Q: What does PW91 give for GaIn3P4 (P-43m, No. 215)?
A: The hole conductivity effective mass (directional harmonic mean) is 0.155 m_e.

Task: estimate the PBEsol result for a sheet of VSSe.
Answer: ⟨dNN⟩ 2.381 Å, distance between the outermost atomic planes 3.070 Å, a-axis lattice constant 3.205 Å and average nearest-neighbor distance at the 6-coordinate V site 2.406 Å

Q: What does PET-OMat-S (machine-learned potential) give for PbMgSe2 (P3m1, No. 156) (remark: without LO-TO splitting)?
A: The highest Γ-point phonon frequency is 248 cm⁻¹.

Q: What does LDA give for WTaS2Se2 (P3m1, No. 156) (remark: doubtful: it includes the strain energy of another functional's geometry)?
A: The E_f is -0.92 eV atom⁻¹.

Task: estimate the PBE result for In4BaSi3 (P4/mmm, No. 123).
Answer: a-axis lattice constant 4.766 Å, unit-cell parameter c 9.295 Å, mass density 5.356 g/cm^3 and ⟨dNN⟩ 2.872 Å

Task: estimate the PBE result for cubic PTO (starting from the Pm-3m structure).
Answer: a-axis lattice constant 3.969 Å, mass density 8.050 g/cm^3, ⟨dNN⟩ 2.149 Å and shortest interatomic distance involving Pb 2.806 Å
Experimentally, it has a = 3.97 Å (cubic). Experimentally, PbTiO3 (P4mm) has a density of 7.9 g/cm³ (single crystal).

Q: What does MACE-MPA-0 (machine-learned potential) give for NbTaP2 (Imm2, No. 44) (-1% uniaxial deformation along [100]) (remark: without LO-TO splitting)?
A: The highest Γ-point phonon frequency is 311 cm⁻¹.

Q: What does PBE give for Co2GeSi (P2_1, No. 4) (-1% uniaxial deformation along [010])?
A: The a-axis lattice constant is 4.542 Å, the lattice constant b is 4.485 Å, the unit-cell parameter c is 4.559 Å, the mass density is 7.817 g/cm^3, the ⟨dNN⟩ is 2.335 Å and the minimum distance from Si to its nearest neighbors is 2.317 Å.

Task: estimate the PET-OMAD-S (machine-learned potential) result for Cu3Rh (Cmmm, No. 65) (+0.75% (001) biaxial strain).
Answer: strain energy 1.136 meV atom⁻¹ and ⟨σ∥⟩ (tension positive) 2.004 GPa

Q: What does HSEsol give for GeSi2 (I-4m2)?
A: The calculated bandgap energy is 1.07 eV.

Task: estimate the PBE result for titanium aluminum carbide 312 MAX phase (+1.5% uniaxial deformation along [0001]).
Answer: DOS within ~0.4 eV of EF 0.340 states/eV per atom, strain energy 2.074 meV atom⁻¹ and uniaxial stress σ (positive in tension) 3.985 GPa

Task: estimate the r2SCAN result for cubic strontium hafnate (Pm-3m, No. 221).
Answer: me* 0.48 m_e

Task: estimate the LDA result for ZnCdMgO3 (Cm, No. 8) (under 12 GPa).
Answer: hole conductivity effective mass (directional harmonic mean) 0.525 m_e

Task: estimate the BLYP result for NbSn3S8 (R-3m) (remark: without LO-TO splitting).
Answer: highest Γ-point phonon frequency 318 cm⁻¹

Q: What does MACE-MPA-0 (machine-learned potential) give for AlLi2Ti (Fm-3m, No. 225)?
A: The isotropic shear modulus μ (Hill approximation) is 52.15 GPa, the aggregate Young's modulus Y (VRH) is 117.8 GPa, the second-order elastic constant C11 is 92.85 GPa, the second-order elastic constant C12 is 33.15 GPa, the second-order elastic constant C44 is 75.76 GPa and the ν_VRH is 0.130.

Q: What does rev-vdW-DF2 give for bismuth tribromide (BiBr3) (P6_322, No. 182) (-4.5% (0001) biaxial strain)?
A: The me* is 0.57 m_e.

Q: What does PET-OMAD-S (machine-learned potential) give for In2Pt8Sb (P4/mmm, No. 123)?
A: The second-order elastic constant C44 is 70.77 GPa, the ν_VRH is 0.366, the polycrystalline longitudinal sound velocity is 3.963 km/s, the shear sound speed (polycrystalline) is 1.821 km/s and the θD from elastic constants is 238.7 K.

Task: estimate the rev-vdW-DF2 result for Ti4LaCa2NaO12 (P-42m, No. 111) (+1.6% (100) biaxial strain).
Answer: hole conductivity effective mass (directional harmonic mean) 1.890 m_e

Task: estimate the PW91 result for alpha-Mg3Bi2 (P-3m1).
Answer: frequency of the lowest Γ-point optical mode (negative values denote imaginary frequencies) 49.45 cm⁻¹

Task: estimate the PBEsol result for zinc telluride (ZnTe) (remark: without LO-TO splitting).
Answer: highest Γ-point phonon frequency 184 cm⁻¹
In the lab, it shows a highest zone-centre phonon of 177 cm⁻¹ (zinc blende, single crystal, 300 K, off-resonance Raman).

Q: What does PBEsol give for tungsten mononitride (WN) (P6_3mc, No. 186)?
A: The θD from elastic constants is 339.8 K.

Task: estimate the PBEsol result for CrVBa2O6 (P4/mmm, No. 123).
Answer: net magnetic moment μ 0.20 μB per atom

Q: What does PBE+D3(BJ) give for cubic perovskite cesium magnesium fluoride (+3% uniaxial deformation along [111])?
A: The me* is 0.44 m_e.

Task: estimate the PBE result for AgBaAs (P6_3/mmc, No. 194) (+0.75% uniaxial deformation along [0001]).
Answer: mean strain normal to the load axis -0.125 %

Task: estimate the PBE result for Nb2HfO6 (C2, No. 5) (in the unit cell of HfTi2O6).
Answer: DOS within ~0.2 eV of EF 0.620 states/eV per atom

Q: What does LDA give for ZrSnO4 (P-3m1) (+1.5% biaxial strain in the (0001) plane, other dimensions held)?
A: The strain energy is 7.786 meV atom⁻¹ and the ⟨σ∥⟩ (tension positive) is 6.204 GPa.

Q: What does PET-OMat-S (machine-learned potential) give for Cr4NiMgO8 (F-43m, No. 216)?
A: The polycrystalline longitudinal sound velocity is 7.544 km/s, the shear sound speed (polycrystalline) is 3.858 km/s and the θD from elastic constants is 580.6 K.

Q: What does revPBE give for AuKCl2 (Amm2, No. 38)?
A: The hole conductivity effective mass (directional harmonic mean) is 1.425 m_e.

Task: estimate the MACE-MPA-0 (machine-learned potential) result for Cu2LiNaO4 (P-1, No. 2) (+1% (010) biaxial strain).
Answer: volume per atom 11.2 Å^3/atom

Q: What does r2SCAN give for In3NP2 (Pm) (-2.4% biaxial strain in the (001) plane)?
A: The strain along the (001) plane normal is 1.456 %.

Task: estimate the PET-OMat-S (machine-learned potential) result for CoCdF4 (Cmmm, No. 65) (in the unit cell of MgCoF4).
Answer: frequency of the lowest Γ-point optical mode (negative values denote imaginary frequencies) -142.6 cm⁻¹

Task: estimate the r2SCAN result for WTi2Ge6 (C222, No. 21) (-3% (001) biaxial strain).
Answer: volume per atom 14.7 Å^3/atom